According to PET-OMAD-S (machine-learned potential), N-site S (SN) (site 2 of 3) in triclinic Ca2MoN3 (calcium molybdenum nitride) (P-1) (1 in 18) has a substitution energy of 0.2 eV.

According to HSE06, orthorhombic P1 Rb1 S3 (Immm) has a theoretical smallest direct gap of 2.934 eV.

According to PET-OMAD-S (machine-learned potential), Mo2C (P-31m) has a volume of 12 Å³/atom.

At the rMS-RPBEl level, rhombohedral La-Pt-Pd compound La2PtPd (R-3m) shows a density of states within about 0.2 eV of the Fermi level of 0.533 states/eV per atom and a mean Fermi velocity of 5.084 10⁵ m/s.

At the PBEsol level, the (111) surface of L12 PtCu3 (6.4 Å film) (remark: doubtful) shows a work function of 5.2 eV.

At the PBEsol level, the (101) surface of Ti4SiBi2 (I4/mcm) (6.6 Å film) shows a work function of 3.8 eV.

According to HSE06, the (100) surface of tetragonal Pt-Cu-In compound Pt2CuIn (I4/mmm) (6.0 Å film) (remark: doubtful: it includes the strain energy of another functional's geometry) has a surface energy of 1.5 J/m2.

At the r2SCAN level, monoclinic Al2 Cu2 Hg4 Se5 Te3 (Pm) (remark: doubtful: the gap is so narrow that the bands may be inverted) shows a hole mass (harmonic mean over directions) of 0.135 m_e.

At the PBEsol level, triclinic As2 Co2 Cu1 O8 (P-1) shows a lowest optical phonon at the zone centre (negative if imaginary) of 95.74 cm⁻¹.

According to PBEsol, the (111) surface of Fr2WBr6 (Fm-3m) (12.3 Å film) has a surface energy of 0.1 J/m2.

According to AM05, Sn-site Ta (TaSn) in orthorhombic Sr2SnO4 (strontium tin oxide) (Cmce) (1 in 4) has a theoretical widest gap near the Fermi level of 3.055 eV and a theoretical gap between filled and empty levels of 0.000 eV. When undoped Sr2SnO4 (Cmce) is measured, the optical gap is 4.6 eV (roughly, at an unstated temperature, by optical absorption).

At the N12 level, the (11-20) surface of rhombohedral Pt-Ag-Cu compound PtAg2Cu4 (R3m) (6.8 Å film) shows a density of states within about 0.2 eV of the Fermi level of 0.405 states/eV per atom.

According to rev-vdW-DF2, Hf5Ti2C7 (P-1) has a density of states within about 0.4 eV of the Fermi level of 0.158 states/eV per atom.

According to vdW-DF2, Cu-site Cd (CdCu) in delafossite ScCuO2 (R-3m) (1 in 7) (remark: doubtful) has a net spin moment of the cell of 0.481 μB and a largest spin moment on one atom of 0.138 μB.

At the HSE06 level, Pd-site Ag (AgPd) (next to 6 Pd and 8 Sc) in tetragonal Sc-Rh-Pd compound Sc4RhPd3 (P4/mmm) (1 in 12) shows a density of states within about 0.4 eV of the Fermi level of 0.490 states/eV per atom.

At the N12 level, the (110) surface of tetragonal Ti-Rh compound TiRh8 (I4/mmm) (17.1 Å film) shows a density of states within about 0.2 eV of the Fermi level of 1.415 states/eV per atom.